DFT results

| crystal | space group | case | theory | remark | result | experiment |
|---|---|---|---|---|---|---|
| Mg4RhNi | I422 | - | vdW-DF3-opt2 | doubtful | density of states within about 0.2 eV of the Fermi energy 0.454 states/eV per atom | - |
| SiSe2 | C222_1 | - | DFT-r2SCAN | without LO-TO splitting | highest-frequency Γ mode without LO–TO splitting 459 1/cm | SiSe2 (bulk chain structure of edge-sharing tetrahedra, Ibam): highest zone-centre phonon 515 cm⁻¹ (Raman) |
| BaAgAu2Zn | I-4m2 | - | DFT-HSE06 | - | calculated band gap E_g 0.00 eV | - |
| Mg2GeO4 | Cmc2_1 | at 5 GPa | MACE-MPA-0 (machine-learned potential) | - | V/N 9.4 Å3/atom | Mg2GeO4 (Fd-3m) at ambient pressure: volume 10.01 Å³/atom (diffraction) |
| KAuC2 | P4_2/mmc | -2.4% biaxial strain in the (001) plane | WC | - | elastic strain energy 22.71 meV per atom; average in-plane stress (tensile positive) -6.367 GPa | - |
| rocksalt ScS | Fm-3m | -0.75% uniaxial strain along [001] | DFT-r2SCAN | - | lowest ω_opt(Γ) (< 0 if imaginary) 313.9 1/cm | - |
| Sr3CdS4 | Pm-3m | - | mBEEF | - | formation enthalpy -1.91 eV/atom | - |
| CuHg2GaS4 | I-4 | - | DFT (LDA) | - | V/N 20.8 Å3/atom | - |
| PtAg3 | Pm-3m | +1% biaxial strain in the (111) plane | DFT-r2SCAN | - | V/N 16.8 Å3/atom | - |
| AgInTe2O8 | C2/m | - | PET-MAD-S 1.6 (machine-learned potential) | doubtful: it relaxed to a cell whose proportions differ from the given one's by over 8% | V/N 16.0 Å3/atom | - |
| ordered Zr0.5Ti0.5TaMo3 | Amm2 | - | EAM (force field) | - | Hill-averaged shear modulus G_H 87.07 GPa; isotropic Young's modulus in the Voigt–Reuss–Hill (VRH) scheme 230.3 GPa; largest normal-mode wavenumber at the simulation cell's Brillouin-zone center 338.9 1/cm; formation energy referenced to the Fmm2 phases of TiTaMo3 and ZrTaMo3 -27.37 meV per atom; ν_VRH 0.323; longitudinal wave velocity of the polycrystalline aggregate 5.569 km/s | - |
| ordered Cd0.5Zn0.5Te | P-4m2 | - | PBEsol on HSE06 bands with spin–orbit coupling | doubtful | 300 K electron mobility averaged over x, y and z 1138 cm2/V·s; basal-plane electron mobility at 300 K 1134 cm2/V·s; electron mobility μ_e in the c direction at 300 K 1146 cm2/V·s; μ_p at 300 K (isotropic average) 122.7 cm2/V·s; basal-plane hole mobility at 300 K 133.4 cm2/V·s; μ_h along c at 300 K 101.5 cm2/V·s | - |